DFT results

According to mTASK, an Al₃Ru₂(101) slab (space group #139) (6.0 Å thin film) has a work function of 3.23 eV.

At the BEEF-vdW level, an In₄AuIrSr₂(010) slab (space group #38) (11.2 Å thin film) (remark: doubtful: it includes the strain energy of another functional's geometry) shows a surface energy of 0.80 J/m².

At the r2SCAN level, an YMg₂Sr(110) slab (space group #123) (5.6 Å thin film) shows a mean distance to the nearest neighbour of 3.214 Å, a distance between the film's outermost nuclei of 2.944 Å and a shortest distance between two atoms of 3.087 Å.

According to r2SCAN, an Y dopant on a Ca site in pyrochlore calcium pyroniobate (sublattice concentration 1/8) (remark: doubtful: the moment doesn't fit the electron count, so bands are partly filled on this k-mesh) has a net spin moment of the cell of 0.788 μB and a largest spin moment on one atom of 0.204 μB.

According to PBEsol, Y substituting for Sc in ScCuZnAl (space group F-43m) (1 in 8) has a density of states within about 0.4 eV of the Fermi level of 0.292 states/eV per atom.

According to PBEsol, an AlAg₂Pd₂(110) slab (space group #139) (6.1 Å thin film) has a calculated band gap of 0.00 eV.

At the PBEsol level, a NbAlCN(112̄0) slab (space group #156) (9.7 Å thin film) shows a calculated band gap of 0.00 eV.

At the r2SCAN level, the (110) surface of Ge2Si3 (space group C2/c) (14.0 Å film, hydrogen-capped) shows an electron affinity of 3.54 eV.

At the PBEsol level, Ti₄NO (space group #109) shows a calculated band gap of 0.00 eV.

According to r²SCAN+D4, an ordered AlP₀.₅As₀.₅(112̄0) slab (space group #166) (9.0 Å thin film) has a density of states within about 0.2 eV of the Fermi level of 0.120 states/eV per atom.

According to LDA, Y2Zr2BiSb (space group Cmcm) has a density of states within about 0.4 eV of the Fermi level of 0.949 states/eV per atom.

According to LDA, a HfTl₂Se₃(010) slab (space group #11) (7.9 Å thin film) (remark: doubtful: it includes the strain energy of another functional's geometry) has a surface energy of 0.47 J/m².

In experiments on undoped ScBa2SbO6 (Fm-3m), the band gap is 4.2 eV (powder, diffuse reflectance). According to r2SCAN, a P dopant on an O site in double perovskite ScBa₂SbO₆ (sublattice concentration 1/24) has a calculated widest gap near the Fermi level of 2.316 eV and a calculated gap between filled and empty levels of 0.000 eV.

According to r²SCAN+rVV10, Ru₂SrP₂ (space group #139) has a density of states within about 0.4 eV of the Fermi level of 0.321 states/eV per atom.

According to HISS, ZrGe₃O₈ (space group #3) has a calculated band gap of 6.11 eV.

According to HSE06, Cr substituting for S in GaS (space group R-3m) (7.14% Cr) has a net spin moment of the cell of 4 μB and a largest spin moment on one atom of 3.968 μB.

According to HSE06, a Sb dopant on a Te site in FrTe (space group #55) (sublattice concentration 1/16) has a calculated widest gap near the Fermi level of 0.890 eV, a calculated gap between filled and empty levels of 0.890 eV, a net spin moment of the cell of 1 μB and a largest spin moment on one atom of 0.438 μB.

At the HSE06 level, a Ru₂WTa₃(101) slab (space group #123) (9.0 Å thin film) shows a calculated band gap of 0.00 eV.

At the PET-OMat-S (machine-learned potential) level, WNb (space group #227) shows a volume of 17.1 Å³ per atom.

According to HSE06, Al₄Cu₃AgLa₂ (space group #115) has a density of states within about 0.4 eV of the Fermi level of 0.531 states/eV per atom.

According to HSE03, Ti9TaPd17 (space group I4mm) has a density of states within about 0.4 eV of the Fermi level of 0.544 states/eV per atom.

According to PBEsol, a Si dopant on a Ga site in GaNaTe₂ (space group #122) (sublattice concentration 1/8) has a substitution energy of 1.69 eV.

According to PET-OMAD-S (machine-learned potential), neutral H in an interstitial position in Cd₂MgSe₂Te (space group #156) (24-atom cell, μ_i = μ_i(pure element)) has a defect formation energy of 1.23 eV.

According to PBEsol, an AlNiCoTa(110) slab (space group #216) (6.3 Å thin film) has a density of states within about 0.2 eV of the Fermi level of 0.686 states/eV per atom.

At the r²SCAN+D4 level, Si substituting for P in Ga4PAs3 (space group P-4m2) (1 in 4) shows a substitution energy of 1.77 eV.

At the HSE06 level, silver aluminium oxide (space group #122) shows a lattice constant a of 4.988 Å, a lattice constant c of 8.195 Å, a density of 5.435 g/cm³, a mean distance to the nearest neighbour of 1.923 Å and a shortest distance between two atoms of 1.761 Å.

According to r2SCAN, a neutral vacancy on the Mo sublattice (site 1 of 3) in AgIrMo₅Ti (space group #25) (32-atom supercell) has a mean outward shift of the defect site's first shell of neighbours of -0.026 Å and a largest shift of a host atom of 0.203 Å.

At the HSE06 level, a barium bismuth oxyborate(110) slab (space group #12) (9.5 Å thin film) shows a calculated smallest direct gap of 3.816 eV.

According to BLYP, a Se dopant on a S site (3-fold site) in GaMo₄S₈ (space group #216) (12.5% Se-doped) has a spin polarisation near the Fermi level of -9.15 %, a net spin moment of the cell of 0.814 μB and a largest spin moment on one atom of 0.176 μB.

According to HSE12, a Zn₂Ni₃Mn(101̄0) slab (space group #164) (7.0 Å thin film) (remark: doubtful: it includes the strain energy of another functional's geometry) has a surface energy of 1.84 J/m².

At the PBEsol level, a SrRbCl₃(001) slab (space group #62) (11.4 Å thin film) shows an electron affinity of 2.06 eV.

At the SevenNet-0 (machine-learned potential) level, Cd₂CaTeO₆ (space group #146) shows an energy of formation of -1.58 eV per atom.